DFT results

cesium triiodide (CsI3) (space group No. 62), substitutional Te impurity at the I site (TeI) (4-fold site), 1 out of 24 by r2SCAN => computed widest gap near the Fermi level 1.057 eV, computed gap between filled and empty levels 0.559 eV [observed: undoped CsI3 (Pnma): band gap 1.79 eV (single crystal)]
silicon dioxide (SiO2) (space group No. 1), neutral H interstitial (H_i), 24 atoms/cell by rVV10 => computed widest gap near the Fermi level 4.482 eV, computed gap between filled and empty levels 4.482 eV [observed: undoped SiO2 (α-quartz, P3121): band gap 8.9 eV]
Cu2GaAlO4 (space group No. 164) by r²SCAN+D3(BJ)-ATM => computed widest gap near the Fermi level 1.519 eV, computed gap between filled and empty levels 1.519 eV [observed: CuAl0.5Ga0.5O2 (alloy, R-3m): band gap 2.84 eV (optical absorption)]
KZn4As3 (space group No. 123), neutral K vacancy (VK), 32 atoms/cell by r2SCAN => computed widest gap near the Fermi level 0.373 eV, computed gap between filled and empty levels 0.000 eV
lithium tantalate (LiTaO3) (space group No. 63), neutral Ta antisite on the Li site (TaLi), 30 atoms/cell by HSE03 => computed widest gap near the Fermi level 2.637 eV, computed gap between filled and empty levels 0.280 eV, net spin moment of the cell 2 μB, largest spin moment on one atom 0.607 μB [observed: undoped LiTaO3 (R3c): band gap 4.7 eV]
trilithium phosphate (Li3PO4) (space group No. 218) by HSE06@PBE => computed widest gap near the Fermi level 7.408 eV, computed gap between filled and empty levels 7.408 eV [observed: Li3PO4 (γ, Pnma): band gap 8.0 eV (single crystal)]
TiV2MoO10 (space group No. 99), substitutional Cl impurity at the O site (Cl_O) (next to 1 V), x_Cl = 10% by HSE06 => computed widest gap near the Fermi level 1.607 eV, computed gap between filled and empty levels 1.177 eV, net spin moment of the cell 0.999 μB, largest spin moment on one atom 0.764 μB
Ga3AlO6 (space group No. 8) by PBE => computed widest gap near the Fermi level 2.488 eV, computed gap between filled and empty levels 2.488 eV [observed: Al0.5Ga1.5O3 (alloy, monoclinic beta, C2/m): band gap 5.15 eV (film, XPS energy loss onset)]